Calculations on Ba₃YInSb₄ (Pnma) with r2SCAN meta-GGA yield a D_calc of 5.31 g/cm3, an energy above the convex hull of competing phases of 52 meV/atom and an E_coh of 3.67 eV per atom.

With r2SCAN meta-GGA, we obtain for the (001) face of Na₂SrSn (Pmmn) a specific surface energy of 0.43 J/m^2.

With r²SCAN+rVV10, we obtain for the (331) face of Co₂CrGe Heusler alloy a specific surface energy of 2.72 J/m^2.

Calculations on CsRbCu4F12 (P21) with r²SCAN+rVV10 yield a G of 29 GPa and an elastic modulus (E) of 70 GPa.

In the lab, Pt5Se4 (P21/c) shows a volume of 18.35 Å³/atom (diffraction) and a formation enthalpy of -265.4 kJ/mol (298 K). With the learned potential PET-MAD, at its own relaxed structure and not DFT's, we obtain for Pt₅Se₄ (P2₁/c) a MLIP-relaxed volume of 18.85 A^3/atom, a ML-potential energy of formation for structures optimised with the same potential of -0.373 eV per atom and an energy relative to competing phases from a machine-learning potential at its own optimized geometries of -43 meV/atom.

With r²SCAN+U, by a search for non-collinear orders, we obtain for NaMn₂FeO₄ (Pmn2₁) a net magnetic moment (non-collinear calculation) of 5.00 μB per formula unit.

Measurements on BaMn2P2 (I4/mmm) find a volume of 21.29 Å³/atom (diffraction). With r²SCAN+rVV10, we obtain for BaMn₂P₂ (I4/mmm) a mean atomic volume of 20.9 A^3/atom.

Calculations on CaFe2O4-type NaV₂O₄ with r²SCAN+U yield a net magnetic moment μ of 0.43 μ_B/atom.